Computed values

| Formula | Symmetry | Case | Theory | Remark | Result | measured |
|---|---|---|---|---|---|---|
| Al5BN6 | R3 | +1% biaxial strain in the (0001) plane | PET-OMAD-S (machine-learned potential) | - | ΔE vs. the undeformed cell 2.880 meV/atom; mean biaxial stress (tension positive) 4.649 GPa | - |
| Ba2TiSnO6 | Fm-3m | -0.8% biaxial strain in the (001) plane | PBE0 | - | calculated smallest direct gap 5.490 eV | - |
| Pt | Fm-3m | - | DFT (PBE) | - | average volume per atom 16 Å³/atom | volume 15.09 Å³/atom (diffraction) |
| LaFeAl2O6 | P4/mmm | - | DFT (PBE) | - | average volume per atom 10 Å³/atom | - |
| CoPt | Pm-3m | - | SCAN | - | density of states N(E) averaged over approximately EF ± 0.2 eV 0.684 states/eV per atom; mean Fermi velocity ⟨vF⟩ 4.844 10⁵ m/s; spin polarization P close to the Fermi level -72.42 %; highest spin magnetic moment among all atomic sites 2.147 μB | CoPt (P4/mmm): ordered moment 1.7 μB (for Co, on a powder) |
| InGaSe2 | P3m1 | +1.5% biaxial strain in the (0001) plane, other dimensions held | HSE06@PBE | - | calculated band-gap energy 0.9 eV | - |
| InGaAl2Sb4 | P-4m2 | - | AM05 | - | E_form -0.1 eV per atom | - |
| karrooite (MgTi2O5) | Cmcm | - | DFT (PBE) | - | a-axis lattice constant 3.753 Å; unit cell dimension b 9.814 Å; c-axis length 10.12 Å; ρ 3.564 g/cc; average nearest-neighbour interatomic distance 1.899 Å | a = 3.745, b = 9.749, c = 9.991 Å (powder XRD, on the paper's own axes), density 3.58 g/cm³ |
| Rb2Bi3 | Fmmm | - | PET-OMat-S (machine-learned potential) | - | lowest zone-center optical phonon frequency (negative if imaginary) 25.35 cm⁻¹ | - |
| Ga2Al3P5 | I-4m2 | at 6 GPa | revPBE+D3(BJ) | - | calculated band-gap energy 1.5 eV | - |
| NbTiN2 | R3m | - | PET-OMAD-S (machine-learned potential) | - | GH 46.66 GPa; VRH-averaged elastic modulus E 130.6 GPa; c11 272.5 GPa; c12 181.8 GPa; c13 180.0 GPa; c33 323.9 GPa | - |
| YHg | Pm-3m | - | MACE-MPA-0 (machine-learned potential) | - | E_form -0.5 eV per atom | - |
| W2SSe3 | Pmn2_1 | -2.25% biaxial strain in the (001) plane | PBE+D3(BJ) | - | a-axis lattice constant 3.175 Å; unit cell dimension b 5.496 Å; c-axis length 12.77 Å; ρ 9.488 g/cc; average nearest-neighbour interatomic distance 2.459 Å; shortest center-to-vertex distance in the W coordination polyhedron 2.394 Å | - |
| Ge3Si11 | Imm2 | at 3 GPa | GFN1-xTB (tight binding) | - | mh* (harmonic average over directions) 0.276 m₀ | - |
| CuO | P42/mmc | +2.4% biaxial strain in the (001) plane | WC | - | density of states N(E) averaged over approximately EF ± 0.2 eV 0.525 states/eV per atom; mean Fermi velocity ⟨vF⟩ 3.170 10⁵ m/s; ΔE vs. the undeformed cell 6.970 meV/atom; mean biaxial stress (tension positive) 4.394 GPa | - |
| PbGe3 | P3m1 | - | PET-MAD-S 1.6 (machine-learned potential) | - | average volume per atom 28 Å³/atom | - |
| Si3As3N | P6_3/m | - | PET-OMat-S+D3(BJ) (machine-learned potential) | - | average volume per atom 20 Å³/atom | - |
| MoPdGe | P4/nmm | - | PET-OMAD-S (machine-learned potential) | without LO-TO splitting | highest-frequency Γ mode without LO–TO splitting 248 cm⁻¹ | - |
| HfTa2NbC4 | Pmm2 | - | PET-OMAD-S (machine-learned potential) | - | E_form -0.8 eV per atom | - |
| SiC2 | P-3m1 | -0.5% biaxial strain in the (0001) plane | PET-OMAD-S (machine-learned potential) | - | average volume per atom 9 Å³/atom | - |
| Eu2SrPBi | P4/mmm | on the lattice of Ba2SrPBi | WC | - | magnetization M 2.8 μ_B/atom | - |
| delta2-MoN | - | +4.5% uniaxial strain along [11-20] | revTPSS | - | density of states N(E) averaged over approximately EF ± 0.2 eV 0.481 states/eV per atom; mean Fermi velocity ⟨vF⟩ 6.708 10⁵ m/s | - |
| CoNiSi4 | R-3m | +1.5% uniaxial strain along [0001] | GFN1-xTB (tight binding) | - | average volume per atom 14 Å³/atom | - |
| Ge5Se4Te | C2/m | at 1 GPa | DFT (r2SCAN) | doubtful: the gap is so narrow that the bands may be crossed or inverted | calculated smallest direct gap 0.121 eV | - |